## TlPbI2Br [Pmmm], at 2 GPa
PBEsol results
mean atomic volume: 37 Å³ per atom

## β-PbO2 [P42/mnm], +0.5% biaxial strain in the (110) plane
LDA results
mean atomic volume: 14 Å³ per atom
measured: unstrained PbO2 (P42/mnm): volume 13.88 Å³/atom (diffraction)

## HgGeTe [Pmn21]
r2SCAN results
mean atomic volume: 31 Å³ per atom

## Pd₃Co [P6₃/mmc, #194], (0001)-plane biaxial strain: +1.5%
PBEsol results
mean atomic volume: 14 Å³ per atom

## In3S4 [Cmmm], -2% uniaxial strain along [010]
vdW-DF-cx results
mean atomic volume: 23 Å³ per atom
measured: unstrained In3S4 (Fd-3m): volume 22.02 Å³/atom (diffraction)

## Sr₂Ag₂NiO₂Se₂ [I4/mmm, #139]
MACE-MPA-0 (machine-learned potential) results
mean atomic volume: 19 Å³ per atom

## CrRu₃Co₂ [Amm2, #38]
SevenNet-l3i5 (machine-learned potential) results
mean atomic volume: 13 Å³ per atom

## Ag5FCl4 [I4/mmm]
r2SCAN results
mean atomic volume: 21 Å³ per atom

## orthorhombic Ti₃Sn, (001)-plane biaxial strain: -3%
AM05 results
mean atomic volume: 17 Å³ per atom

## Ni₂CuAl₅ [P2, #3]
r2SCAN results
mean atomic volume: 13 Å³ per atom

## ZrCo5NiGe6 [Cmm2], +1% biaxial strain in the (010) plane
MACE-MPA-0 (machine-learned potential) results
mean atomic volume: 14 Å³ per atom

## Hf₂TiS₄Se₂ [Cm, #8], (001)-plane biaxial strain: +1%
r2SCAN+D3(BJ) results
mean atomic volume: 23 Å³ per atom

## LuVNO [P4/mmm, #123]
PBEsol results
mean atomic volume: 11 Å³ per atom

## bcc Ag
PBEsol results
mean atomic volume: 17 Å³ per atom
measured: Ag (Fm-3m): volume 16.87 Å³/atom (diffraction)

## β-NbPt₃, external pressure of 10 GPa
PET-OMAD-S (machine-learned potential) results
mean atomic volume: 15 Å³ per atom
measured: NbPt3 (P21/m) at ambient pressure: volume 15.35 Å³/atom (diffraction)

## La₄Ir₃Ge [Pmm2, #25], external pressure of 6 GPa
r2SCAN results
mean atomic volume: 23 Å³ per atom